First-principles data

When NV2 (I41/amd) (shear strain of +3.38% between the [110] and [001] directions) is calculated with GGA-PBEsol, the DOS near EF (about ±0.2 eV) is 0.873 states/eV per atom, the strain energy is 3.696 meV per atom and the τ is 3.360 GPa.
When PtNi3Si4 (Pm) is calculated with GGA-PBE, the DOS near EF (about ±0.2 eV) is 0.265 states/eV per atom.
We ran GGA-PBEsol on C2Nb3 (P63/mmc) and found that its DOS near EF (about ±0.2 eV) is 0.675 states/eV per atom.
When Pt6AgZn (P4/mmm) (+1% uniaxial strain along [100], other dimensions held) is calculated with GGA-PBEsol, the DOS near EF (about ±0.2 eV) is 0.791 states/eV per atom, the strain energy is 1.384 meV per atom and the uniaxial stress σ (positive in tension) is 2.971 GPa.
When half-Heusler MnPtSn (F-43m) is calculated with GGA-PBE, the DOS near EF (about ±0.2 eV) is 0.653 states/eV per atom, the Fermi-surface average of vF is 5.177 10⁵ m/s, the electron spin polarization in an energy window around EF is -25.55 %, the maximum spin magnetic moment on a single atom is 3.791 μ_B, the direction-averaged Drude plasma frequency is 5.560 eV and the direction-averaged ρλ is 10.76 10⁻¹⁶ Ω m². As measured, it has an ordered moment of 3.52 μB (cubic half-Heusler, for Mn, 2 K, powder neutron diffraction).
When CMoW (P3m1) is calculated with WC, the DOS near EF (about ±0.2 eV) is 0.470 states/eV per atom and the Fermi-surface average of vF is 6.505 10⁵ m/s.
When InPbSe2 (P4/mmm) is calculated with GGA-PBEsol, the DOS near EF (about ±0.2 eV) is 0.320 states/eV per atom and the Fermi-surface average of vF is 6.006 10⁵ m/s.
When AgCuSn (I4mm) (under 16 GPa pressure) is calculated with GGA-PBEsol, the DOS near EF (about ±0.2 eV) is 0.246 states/eV per atom and the Fermi-surface average of vF is 11.12 10⁵ m/s.
We ran SCAN on Cu2MgS4Sn (P-3m1) (under 2 GPa pressure) and found that its DOS near EF (about ±0.2 eV) is 0.538 states/eV per atom.
When C3NbWZr (P3m1) is calculated with r²SCAN, the DOS near EF (about ±0.2 eV) is 0.344 states/eV per atom.
We ran r²SCAN on AlAs2B (P3m1) and found that its DOS near EF (about ±0.2 eV) is 0.278 states/eV per atom.
We ran GGA-PBE on Pd4Pt2Si3 (Amm2) and found that its DOS near EF (about ±0.2 eV) is 0.209 states/eV per atom.